Calculated properties

SnAlCo in Pnma
functional: DFT (r2SCAN)
crystallographic density D_x: 6.895 g/cm³
average nearest-neighbor distance: 2.491 angstrom
cell parameter a: 8.101 angstrom
unit cell dimension b: 4.140 angstrom
c: 5.877 angstrom
average distance from the Sn site to its 10 nearest neighbors: 2.789 angstrom

Al₄Co₅Ta in P4/mmm
functional: DFT (r2SCAN)
cell volume per atom: 12 Å3/atom

Ga₅Mn₂ in P4/mbm, ε_biax = +2.4% in the (110) plane
functional: hybrid DFT (HSE06)
net magnetic moment μ: 1.0 μB/atom
expt.: unstrained Ga5Mn2 (P4/mbm): saturation moment per atom = 0.3871 μB (magnetisation measurement)

ordered Hf₁.₅Ti₀.₅Pt₃ in Amm2, ε_biax = -0.5% in the (001) plane
functional: PET-OMat-S (machine-learned potential)
strain energy: 0.900 meV/atom
average in-plane stress (tensile positive): -1.666 GPa

CaAg₂SiS₄ in Pmn2₁
functional: DFT (PBEsol)
hole conductivity effective mass (directional harmonic mean): 1.651 m_e

Co₂Fe₃Mn₂ in Cm, strained +3.6% in shear between [010] and [001]
functional: HSE12
net magnetic moment μ: 2.8 μB/atom

SnZnO₃ in R32
functional: DFT (PBEsol)
CBM effective mass: 0.18 m_e

AlAgSe₂O₈ in C2/m, at 4 gigapascals
functional: hybrid DFT (HSE06)
cell volume per atom: 12 Å3/atom

Al₂TiBa₃O₉ in P3̄m1
functional: DFT (PBEsol)
DOS near E_F (about ±0.4 eV): 0.704 states/eV per atom

RhRbCs₃O₄ in Cm, strained +1.8% in shear between [010] and [100]
functional: mBEEF
net magnetic moment μ: 0.3 μB/atom

Zn₂PbSrCl₈ in I4̄
functional: DFT (PBEsol)
median optical excitation energy: 8.066 eV

Ga₃Fe₃Mn₂ in Pmmm
functional: OFR2
net magnetic moment μ: 1.5 μB/atom

Sn₂Fe₃ in R3̄m, +1% uniaxial deformation along [0001]
functional: DFT (PBEsol)
mean transverse strain ε_trans: -0.167 %

Ga₂Zn₄La in Cmmm
functional: mBEEF
calculated band gap E_g: 0.0 eV

NiCo₂Nb₃Si₃ in P3m1, uniaxially strained by +2% along [0001], zero transverse strain
functional: DFT (PBEsol)
R at 589 nm: 54.15 %
index of refraction at 589 nm: 4.867
imaginary refractive index (589 nm): 2.835
index of refraction at 193 nm: 1.398
imaginary refractive index (193 nm): 2.628

MgCdHg2Se4 in P3m1
functional: r2SCANh
calculated lowest direct band-gap energy E_dir: 0.602 eV

RuTiTa₆ in I4/mmm
functional: SCAN+rVV10
DOS near E_F (about ±0.2 eV): 1.002 states/eV per atom

AlZnHf₂ in P4/mmm
functional: r2SCAN+SOC
DOS near E_F (about ±0.2 eV): 0.770 states/eV per atom
⟨v_F⟩: 3.672 10⁵ m/s
relative total energy (Pmmm phase taken as zero): -4.02 meV/atom

orthorhombic GeS in Pnma
functional: r2SCAN+rVV10
calculated band gap E_g: 1.3 eV
expt.: band gap = 1.65 eV

InB2Sb3 in Imm2
functional: PET-OMat-S (machine-learned potential)
lowest optical-branch frequency at the BZ center (negative for an imaginary mode): 55.10 cm⁻¹

ordered Cd₀.₂₅Zn₀.₇₅Se in P4̄m2
functional: PET-OMat-S (machine-learned potential)
formation energy: -0.7 eV per atom

ordered GaTe₀.₂₅Se₀.₇₅ in Cm, +2.4% uniaxial deformation along [010]
functional: PET-OMat-S+D3(BJ) (machine-learned potential)
cell volume per atom: 26 Å3/atom

Y2PdPb in P21/m
functional: DFT (r2SCAN)
DOS near E_F (about ±0.2 eV): 0.287 states/eV per atom

Sc₅Ge₃ in P6₃/mcm, ε_biax = +3% in the (0001) plane
functional: hybrid DFT (HSE06)
strain energy: 26.55 meV/atom
average in-plane stress (tensile positive): 6.680 GPa

RhSrBaGe in R3m
functional: DFT (r2SCAN)
cell volume per atom: 35 Å3/atom

NbC in Fm3̄m, fixed HfC cell
functional: DFT (r2SCAN)
DOS near E_F (about ±0.2 eV): 0.401 states/eV per atom
⟨v_F⟩: 7.628 10⁵ m/s
isotropic shear modulus μ (Hill approximation): 163.1 GPa
Young's modulus (Voigt–Reuss–Hill average): 390.0 GPa
elastic stiffness constant C11: 442.5 GPa
elastic stiffness constant C12: 99.45 GPa
expt.: unstrained NbC (B1, Fm-3m): shear modulus = 188 GPa (300 K); unstrained NbC (Fm-3m): Young's modulus = 580 GPa; unstrained NbC (rock salt, Fm-3m): C11 = 620 GPa (single crystal), C12 = 200 GPa (single crystal)

ReRb₃O₄ in Imm2, +2.4% uniaxial deformation along [001]
functional: MACE-MPA-0+D3(BJ) (machine-learned potential)
remark: doubtful: it relaxed to a cell whose proportions differ from the given one's by over 8%
cell volume per atom: 23 Å3/atom

Hg₅MgS₂Te₄ in P3m1, ε_biax = -1.2% in the (0001) plane
functional: DFT (LDA)
strain energy: 2.330 meV/atom
average in-plane stress (tensile positive): -0.993 GPa

In2AlN2Sb in P-3m1
functional: hybrid DFT (HSE06)
DOS near E_F (about ±0.2 eV): 0.130 states/eV per atom

PdNiGe2 in P21/m, at 6 GPa
functional: DFT (LDA)
DOS near E_F (about ±0.2 eV): 0.329 states/eV per atom

BiGaBa₆Sb in P6̄
functional: DFT (PBEsol)
cell volume per atom: 40 Å3/atom

36H-SiC in P3m1
functional: DFT (PBEsol)
CBM effective mass: 0.50 m_e
expt.: SiC (α, wurtzite, P63mc): electron mass = 0.6 m_e